Calculated properties

formula; space group; system; observed; functional; remark; result
Co2Pd2Ni3; R3m; (11-20) surface, 6.4 Å film; -; r²SCAN; -; "average nearest-neighbor distance 2.404 Å; slab thickness between the outermost nuclei 5.606 Å; minimum nearest-neighbour distance 2.263 Å"
TaSr₂RbO₅(010); Immm, #71; slab thickness = 12.5 Å; -; EV93; -; electron affinity 2.98 eV
Co₃Fe; P3̄m1, #164; -; -; MEAM (force field); -; "Voigt–Reuss–Hill shear modulus 75.80 GPa; E_Hill 201.4 GPa; single-crystal elastic constant C11 302.7 GPa; single-crystal elastic constant C12 148.7 GPa; single-crystal elastic constant C13 128.7 GPa; single-crystal elastic constant C33 341.7 GPa"
Ni₃CoGeSi₃; R3, #146; Al_Ge defect, substituted fraction x = 1/4; -; HISS; -; DOS within ~0.4 eV of E_F 0.174 states/eV per atom
r-BN; R3m; -; optical gap 5.95 eV (3-layer polytype, 8 K, micro-photoluminescence); r2SCAN+rVV10; -; "calculated largest E_g near the Fermi energy 4.617 eV; calculated energy separation between the highest filled and lowest empty states 4.617 eV"
AlAu₂; -; (110) thin film, ~8 Å thick, outermost Al replaced by Ga; -; GGA-PBEsol; doubtful; DOS within ~0.2 eV of E_F 0.348 states/eV per atom
NaYP2S6; P-1; neutral P-on-S antisite (site 5 of 6), 40-atom cell; -; HSE06; -; "calculated energy separation between the highest filled and lowest empty states 1.798 eV; net spin magnetisation per cell 1 Bohr magnetons; maximum spin magnetic moment on a single atom 0.348 Bohr magnetons"
CoLaN₃(010); C2/m, #12; slab thickness = 4.0 Å; -; HISS; -; calculated band-gap energy 1.84 eV
MgHf4Se8; R-3m; W substituting for Hf (site 1 of 2), 1 in 8; -; WC; -; DOS within ~0.4 eV of E_F 0.364 states/eV per atom
SrCaSb; I4/mmm; (100) surface, 4.8 Å film; -; HSE12s; -; calculated smallest valence-to-conduction band gap at the same k-point 0.656 eV
PtLi₂Br₆; P3̄1m, #162; 2D sheet, 2 layers thick; -; HSE06+D3; -; "average nearest-neighbor distance 2.519 Å; geometric thickness (center to center of the outermost atoms) 9.330 Å; mean interlayer distance 6.447 Å"
strontium peroxide (SrO₂); Cmcm, #63; Ba_Sr defect, doped with 25% barium; -; HISS; -; "calculated largest E_g near the Fermi energy 5.220 eV; calculated energy separation between the highest filled and lowest empty states 5.220 eV"
BaCaIr2N2; P-4m2; neutral Ca-on-Ir antisite, 24-atom cell, from the pure elements; -; GGA-PBEsol; doubtful; ΔE_f 0.85 eV
Al₆Cu₂Ni₃Co; Amm2, #38; Al_Ni× defect (site 1 of 3), supercell size: 24 atoms, reference: pure elements; -; HSE06; doubtful: it includes the strain energy of another functional's geometry; ΔE_f 1.18 eV
PdCs₂H₂; Pnnm, #58; Au_Pd defect, substituted fraction x = 1/6; -; LDA; doubtful: the moment doesn't fit the electron count, so bands are partly filled on this k-mesh; "net spin magnetisation per cell 0.688 Bohr magnetons; maximum spin magnetic moment on a single atom 0.127 Bohr magnetons"
vanadium(III) oxyfluoride (VOF); P4₁2₁2, #92; (001) slab, slab thickness = 6.1 Å; -; r²SCAN; -; maximum spin magnetic moment on a single atom 1.749 Bohr magnetons
Ga4P3Sb; Amm2; As substituting for Sb, 1 in 4; -; BEEF-vdW; -; substitutional energy -0.86 eV
ordered Mg₀.₁₂₅Zn₀.₈₇₅O; C2/m, #12; Ni_Zn defect (site 1 of 4), substituted fraction x = 1/21; -; r2SCAN+rVV10; -; substitutional energy 0.81 eV
SnRh₈(001); I4/mmm, #139; slab thickness = 3.8 Å; -; GGA-PBEsol; -; WF 5.11 eV
GaMg₂Ge; P2₁/m, #11; V_Ge× defect, supercell size: 32 atoms; -; r²SCAN; -; "mean outward relaxation of the nearest neighbours around the defect -0.101 Å; max. displacement of host atoms 0.237 Å"
AgCa₂; I4/mcm, #140; -; -; OFR2; doubtful: it includes the strain energy of another functional's geometry; heat of formation -0.19 eV/atom
Sn₄AuPd₂(110); C2/m, #12; slab thickness = 11.2 Å; -; r²SCAN; -; WF 4.45 eV
Zr2Ir6B; Fm-3m; -; -; WC; doubtful: it includes the strain energy of another functional's geometry; heat of formation -0.83 eV/atom
ordered HfSb₀.₂₅As₀.₅P₀.₂₅; P6̄m2, #187; Bi_Sb defect, substituted fraction x = 1/4; -; r2SCAN+SOC; -; DOS within ~0.4 eV of E_F 0.279 states/eV per atom
AuNi(001); P4/nmm, #129; slab thickness = 6.9 Å; -; r2SCAN+rVV10; -; magnetic moment per atom 0.40 Bohr magnetons per atom
GeSb₂Se₂Te₂; Cm, #8; I_Te defect (next to 3 Ge and 3 Sb), substituted fraction x = 1/12; -; MACE-MPA-0 (machine-learned potential); doubtful: it includes the strain energy of another functional's geometry; substitutional energy 0.11 eV
AlCo₄Ni₃; P4/mmm, #123; -; -; GGA-PBEsol; -; atomic volume 10.7 A^3/atom
Al2Cu; P21/m; -; -; r2SCAN+D4; -; DOS within ~0.2 eV of E_F 0.276 states/eV per atom
BaZn2AlGe; I4mm; (100) surface, 8.9 Å film; -; HSE06; -; DOS within ~0.2 eV of E_F 0.409 states/eV per atom
ZrSc₂BaO₆; Pmn2₁, #31; La_Ba defect, substituted fraction x = 1/4; -; GGA-PBEsol; -; substitutional energy 0.20 eV
palladium sulfide (PdS); P4₂/mmc, #131; (101) slab, slab thickness = 12.1 Å; -; TASK; -; ionization potential 5.51 eV
Cu₃Ag₂; I4/mmm, #139; -; -; PET-OMAD-S (machine-learned potential); -; "Voigt–Reuss–Hill shear modulus 33.41 GPa; E_Hill 92.52 GPa; single-crystal elastic constant C11 172.0 GPa; single-crystal elastic constant C12 100.8 GPa; single-crystal elastic constant C13 129.4 GPa; single-crystal elastic constant C33 139.0 GPa"